Calculated properties

In the lab, TiZrO4 (Pbcn) shows a formation enthalpy of -2024.1 kJ/mol (298 K). Within PBEsol, TiZrO$_4$ in R$\bar{3}$m, no. 166 is found to have an E$_{form}$ of -3.2 eV per atom.
Within PBEsol, Ru2CoNiSi8 in Cm is found to have an E$_{form}$ of -0.5 eV per atom.
GaSc$_4$N$_5$ in I4/m, no. 87 was studied in PET-OMat-S (machine-learned potential), where its E$_{form}$ equals -1.5 eV per atom.
Within PBEsol, Sr2ZrPbO6 in P4/mmm is found to have an E$_{form}$ of -2.5 eV per atom.
Nb$_3$AsP$_2$ in Cc, no. 9 was studied in LDA, where its E$_{form}$ equals -1.0 eV per atom.
Within r²SCAN+D3(BJ), MgSnO$_2$ in P4/nmm, no. 129 is found to have an E$_{form}$ of -2.0 eV per atom.
Within AM05, CoPt$_2$Si$_6$ in P$\bar{3}$m1, no. 164 (remark: doubtful: it includes the strain energy of another functional's geometry) is found to have an E$_{form}$ of -0.5 eV per atom.
SnReTe$_4$ in P3m1, no. 156 was studied in PET-OMat-S (machine-learned potential) (remark: doubtful: it includes the strain energy of another functional's geometry), where its E$_{form}$ equals 0.1 eV per atom.
HfTa$_3$Si$_4$ in Pmmn, no. 59 was studied in SCAN (remark: doubtful: it includes the strain energy of another functional's geometry), where its E$_{form}$ equals -0.3 eV per atom.
Cs2Sn2Cl5Br in Cmmm was studied in LDA (remark: doubtful: it includes the strain energy of another functional's geometry), where its E$_{form}$ equals -1.7 eV per atom.
Experiment gives Si3N4 (P63/m) a formation enthalpy of -828 kJ/mol (powder, 298.15 K, fluorine combustion calorimetry). β-Si$_3$N$_4$ in P6$_3$/m, no. 176 was studied in PET-OMAD-S (machine-learned potential), where its E$_{form}$ equals -1.3 eV per atom.
Within PET-MAD-S 1.6 (machine-learned potential), YInGa$_2$N$_4$ in Pmmm, no. 47 is found to have an E$_{form}$ of -0.4 eV per atom.
La$_2$ScIn$_9$ in P$\bar{3}$m1, no. 164 was studied in WC (remark: doubtful: it includes the strain energy of another functional's geometry), where its E$_{form}$ equals -0.5 eV per atom.
Within MACE-MPA-0 (machine-learned potential), WTi2ReS8 in Pmm2 (remark: doubtful: it includes the strain energy of another functional's geometry) is found to have an E$_{form}$ of -0.9 eV per atom.
Y$_2$Sc$_5$AlN$_8$ in C222, no. 21 was studied in r2SCAN, where its E$_{form}$ equals -1.9 eV per atom.
Within LDA, AgZrS$_2$ in R3m, no. 160 is found to have an E$_{form}$ of -1.2 eV per atom.
Within PBE, BiAlO$_3$ in C2/m, no. 12 is found to have an E$_{form}$ of -1.9 eV per atom.
MgZnO$_2$ in P3m1, no. 156 was studied in LDA, where its E$_{form}$ equals -2.4 eV per atom.
Within r²SCAN+D3(BJ), Al$_3$NPAs in P3m1, no. 156 (remark: doubtful: it includes the strain energy of another functional's geometry) is found to have an E$_{form}$ of -0.6 eV per atom.
Within PBE, Ga$_3$AlN$_2$P$_2$ in P3m1, no. 156 is found to have an E$_{form}$ of -0.3 eV per atom.
KCo2Hg9 in P6/mmm was studied in PBE, where its E$_{form}$ equals 0.2 eV per atom.
HfVS$_4$ in P2$_1$/c, no. 14 was studied in PBEsol, where its E$_{form}$ equals -1.1 eV per atom.
Ag$_4$CuNiIn$_2$ in Pmm2, no. 25 was studied in vdW-DF-C09, where its E$_{form}$ equals 0.0 eV per atom.
In$_4$GaNAs$_4$ in I4mm, no. 107 was studied in LDA, where its E$_{form}$ equals 0.1 eV per atom.
Cs$_2$Ca$_2$Cl$_5$Br in Cmmm, no. 65 was studied in PBEsol, where its E$_{form}$ equals -2.3 eV per atom.
Hf$_2$Nb$_3$SiCN$_3$ in Imm2, no. 44 was studied in PBEsol, where its E$_{form}$ equals -1.0 eV per atom.
Within r2SCAN, In3Al3N4Sb2 in P3m1 is found to have an E$_{form}$ of -0.2 eV per atom.
Within PBE+D3(BJ), SnSeTe in Pm, no. 6 is found to have an E$_{form}$ of -0.2 eV per atom.
Within optB88-vdW, MgCd$_2$Zn$_2$O$_5$ in R3m, no. 160 (remark: doubtful: it includes the strain energy of another functional's geometry) is found to have an E$_{form}$ of -1.7 eV per atom.
Within PET-OMAD-S (machine-learned potential), Hg$_2$PbS$_2$Se in I$\bar{4}$m2, no. 119 is found to have an E$_{form}$ of -0.2 eV per atom.
Experiment gives Rb2MoCl6 (Fm-3m) a formation enthalpy of -1479 kJ/mol (single crystal, 298 K). Within PBEsol, vacancy-ordered double perovskite Rb$_2$MoCl$_6$ (remark: doubtful: it includes the strain energy of another functional's geometry) is found to have an E$_{form}$ of -1.5 eV per atom.
LaGdRu$_6$Sn$_4$ in P6/mmm, no. 191 was studied in PBEsol, where its E$_{form}$ equals -0.1 eV per atom.